crystal & symmetry & case & theory & remark & result & experimental value \\
\hline
HoIr & Pm-3m, cubic & - & B3LYP & 4f moments left out & spin contribution to the Ir magnetic moment 0.28 μ_B & - \\
Nowotny–Juza LiZnN & - & on the r2SCAN structure & HSE06 with spin-orbit coupling & - & calculated E_g 1.90 eV & band gap = 1.91 eV (at an unstated temperature) \\
Pr2Te4O11 & C2/c, monoclinic & on the r2SCAN structure & r²SCANh & 4f levels left out & calculated lowest direct bandgap 4.76 eV & - \\
CaB6 & Pm-3m, cubic & - & PBE+D3 & - & mean atomic volume 10.0 Å3/atom & volume = 10.21 Å³/atom (diffraction) \\
θ-CuAl2 & I4/mcm, tetragonal & - & vdW-DF3-opt2 & - & enthalpy of formation -0.17 eV/atom & formation enthalpy = -9.75 kcal/mol (298 K) \\
Sr2Bi2O5 & Pnma, orthorhombic & - & PBE0 & - & calculated lowest direct bandgap 4.02 eV & - \\
2H-MoSe2 & - & - & LAK & - & B_0 40 GPa & bulk modulus = 45.7 GPa \\
cubic Dy2O3 & - & - & SCAN & - & enthalpy of formation -3.91 eV/atom & formation enthalpy = -1865 kJ/mol (from heat of combustion of Dy metal) \\